Task: estimate the PET-MAD-S 1.6+D3(BJ) (machine-learned potential) result for Sc2GaF9 (space group P-3m1, no. 164) (-3.6% strain along [0001], no Poisson relaxation).
Answer: strain energy 8.500 meV atom⁻¹ and uniaxial stress (tension positive) -5.027 GPa

Q: What does MACE-MPA-0 (machine-learned potential) give for TaNb2ReS8 (space group P-6m2, no. 187) (remark: doubtful: it includes the strain energy of another functional's geometry)?
A: The ΔE_f is -0.84 eV per atom.

Task: estimate the DFT (r2SCAN) result for TiMo5Ge2 (space group P-4m2, no. 115) (at 8 GPa).
Answer: a 4.911 angstrom, c lattice constant 4.841 angstrom, density 9.568 g/cc, average nearest-neighbor distance ⟨d_NN⟩ 2.504 angstrom, shortest Mo–neighbor distance in the first coordination shell 2.421 angstrom and longest Mo bond length in the first coordination shell 3.008 angstrom

Task: estimate the PET-OMat-S (machine-learned potential) result for ordered BaMg0.5Hg0.5O2 (space group P2/m, no. 10).
Answer: wavenumber of the lowest-lying optical phonon at the Brillouin zone centre (negative if imaginary) 34.13 cm^-1

In the lab, InP (F-43m) shows a shear modulus of 34.3 GPa (isotropic average of measured elastic constants) and a Young's modulus of 86 GPa.
Q: What does DFT (r2SCAN) give for B1 InP?
A: The DOS near E_F (about ±0.2 eV) is 0.506 states/eV per atom, the average band velocity magnitude at E_F is 7.008 10⁵ m/s, the G_VRH is 42.05 GPa, the VRH Young's modulus is 108.3 GPa, the stiffness matrix element C11 is 165.2 GPa and the stiffness matrix element C12 is 45.42 GPa.

Q: What does DFT (PBEsol) give for RhLi7 (space group Fm-3m, no. 225) (remark: without LO-TO splitting)?
A: The highest optical phonon frequency at Γ is 479 cm^-1.

Q: What does DFT (PBEsol) give for Cs5AuO2Te (space group P4/mmm, no. 123)?
A: The G_VRH is 8.29 GPa, the VRH Young's modulus is 21.93 GPa, the stiffness matrix element C11 is 35.86 GPa, the stiffness matrix element C12 is 8.65 GPa and the stiffness matrix element C13 is 12.91 GPa.

Task: estimate the HISS result for CoFe7 (space group Fm-3m).
Answer: atomic volume 13.0 Å3/atom